Crystal  Symmetry  System  Theory  Remark  Result  measured
MgScInS4  Imma  -  r2SCAN+D3(BJ)  -  calculated widest gap in the density of states around EF 1.138 eV; calculated occupied-unoccupied gap 1.138 eV  -
HfZr3Se8  R-3m, no. 166  -  DD-PBE0  -  calculated widest gap in the density of states around EF 0.757 eV; calculated occupied-unoccupied gap 0.757 eV  -
W3MoSe3Te5  Cm, no. 8  Cr_W (site 2 of 3), site fraction 1/6  optB88-vdW  -  calculated widest gap in the density of states around EF 0.707 eV; calculated occupied-unoccupied gap 0.707 eV  -
ZnAl2SnN4  Pm, no. 6  -  HSE06  -  calculated widest gap in the density of states around EF 2.171 eV; calculated occupied-unoccupied gap 2.171 eV  -
Ba2ZnReO6  Fm-3m  -  r2SCAN+rVV10  -  calculated widest gap in the density of states around EF 2.087 eV; calculated occupied-unoccupied gap 0.000 eV  -
CaP  P-62m, no. 189  Pb_P (site 1 of 2), site fraction 1/18  HSE06  -  calculated widest gap in the density of states around EF 0.470 eV  -
Pb8S5Se3  P-1, no. 2  neutral Se_i, simulation box of 32 atoms  HSE06  -  calculated widest gap in the density of states around EF 0.899 eV; calculated occupied-unoccupied gap 0.899 eV  -
InGa6P7  R3m, no. 160  neutral In_P (site 4 of 7), simulation box of 42 atoms  HISS  doubtful: the moment doesn't fit the electron count, so bands are partly filled on this k-mesh  calculated widest gap in the density of states around EF 0.815 eV; calculated occupied-unoccupied gap 0.000 eV; total spin magnetic moment of the cell 1 μ_B; maximum atom-resolved spin moment 0.118 μ_B  -
ilmenite-type ZnGeO3  -  As_Zn, site fraction 1/8  r2SCAN+rVV10  -  calculated widest gap in the density of states around EF 2.408 eV; calculated occupied-unoccupied gap 0.000 eV  -
CsRbAgSb  P21/m, no. 11  neutral V_Sb, simulation box of 32 atoms  HSE06  doubtful: the moment doesn't fit the electron count, so bands are partly filled on this k-mesh  calculated widest gap in the density of states around EF 0.846 eV; calculated occupied-unoccupied gap 0.000 eV; total spin magnetic moment of the cell 0.750 μ_B; maximum atom-resolved spin moment 0.042 μ_B  -
N2H3I3  P21/m, no. 11  -  r2SCAN+D3(BJ)  -  calculated widest gap in the density of states around EF 0.852 eV; calculated occupied-unoccupied gap 0.852 eV  -
GaAl2P3  Pm, no. 6  Se_P (site 4 of 6), site fraction 1/12  r2SCAN+D3(BJ)  -  calculated widest gap in the density of states around EF 1.671 eV; calculated occupied-unoccupied gap 0.000 eV  -
Ge3Si  Pmc21, no. 26  As_Ge (site 3 of 3), site fraction 1/24  HSE06  -  calculated widest gap in the density of states around EF 0.526 eV; calculated occupied-unoccupied gap 0.000 eV  -
GaAl3P4  Pmm2, no. 25  neutral Al_Ga, in-plane biaxial strain of -0.75%, (100) orientation (pseudocubic {110}), 32-atom simulation cell  PBEsol0  -  calculated widest gap in the density of states around EF 2.746 eV; calculated occupied-unoccupied gap 2.746 eV  -
In2Al5AsSb6  Imm2, no. 44  neutral O_i, simulation box of 28 atoms  PBEsol  -  calculated widest gap in the density of states around EF 0.692 eV; calculated occupied-unoccupied gap 0.692 eV  -
BaAl2O4  P6322, no. 182  Sc_Al, site fraction 1/12  PBE0  -  calculated widest gap in the density of states around EF 6.233 eV; calculated occupied-unoccupied gap 6.233 eV  BaAl2O4 (P63): optical gap 6.5 eV (roughly, at 10 K, by ultraviolet excitation spectroscopy, on a powder)
Ba3NiO4  R-3c  Se substituting for O (next to 6 Ba), 1 in 16  PBEsol  doubtful  calculated widest gap in the density of states around EF 0.975 eV  -
RbKS  Pnma, no. 62  -  AM05  -  calculated widest gap in the density of states around EF 2.360 eV; calculated occupied-unoccupied gap 2.360 eV  -
Mg2C3  C2/m, no. 12  -  HISS  -  calculated widest gap in the density of states around EF 2.653 eV; calculated occupied-unoccupied gap 2.653 eV  -
Ga3Al2NP4  Cm, no. 8  C_P (site 1 of 4), site fraction 1/12  HSE06  -  calculated widest gap in the density of states around EF 1.690 eV; calculated occupied-unoccupied gap 0.000 eV  -
pyrite-type PtN2  -  Au_Pt, site fraction 1/8  mBJ  -  calculated widest gap in the density of states around EF 0.719 eV; calculated occupied-unoccupied gap 0.000 eV  -
CaBi2O4  C2/m  Sb substituting for Bi, 1 in 8  SCAN0  -  calculated widest gap in the density of states around EF 3.593 eV; calculated occupied-unoccupied gap 3.593 eV  -
ZnBi2MnO6  R3, no. 146  -  GW (G₀W₀@r2SCAN)  -  calculated widest gap in the density of states around EF 2.443 eV; calculated occupied-unoccupied gap 2.443 eV  -
Sr2AsCl  R-3m, no. 166  neutral Li_i, simulation box of 28 atoms  PBEsol  -  calculated widest gap in the density of states around EF 1.203 eV; calculated occupied-unoccupied gap 0.000 eV  -